DFT results

| Crystal | Symmetry | System | Theory | Remark | Cell volume per atom [Å³/atom] | expt. |
|---|---|---|---|---|---|---|
| double perovskite Cs$_2$AgAuCl$_6$ | I4/mmm | +0.8% uniaxial strain along [001] | DFT (PBEsol) | - | 28.6 | unstrained Cs2AgAuCl6 (I4/mmm): volume = 29.98 Å³/atom (diffraction) |
| bismuth(III) telluride (Bi$_2$Te$_3$) | Imm2 | - | CHGNet 0.3.0 (machine-learned potential) | doubtful: it relaxed to a cell whose proportions differ from the given one's by over 8% | 37.3 | Bi2Te3 (R-3m): volume = 33.87 Å³/atom (diffraction) |
| Sr$_3$Ca$_5$Ni$_2$S$_{12}$ | R32 | -1.6% biaxial strain in the (11-20) plane | r2SCAN meta-GGA | - | 21.6 | - |
| SbTeSe$_4$ | C2/c | -0.75% biaxial strain in the (001) plane | r2SCAN+D3(BJ) | - | 26.6 | - |
| Sr2SiGeH12 | R-3m | +2.4% biaxial strain in the (0001) plane | MACE-MPA-0+D3(BJ) (machine-learned potential) | - | 10.8 | - |
| GeSi$_5$ | C222 | -1.5% biaxial strain in the (001) plane | SG4 | - | 19.9 | - |
| Hg$_4$Sn$_2$S$_3$Te$_3$ | P3m1 | - | DFT (PBEsol) | - | 24.6 | - |
| BAl$_4$AsSb$_4$ | Imm2 | - | DFT (PBEsol) | - | 25.6 | - |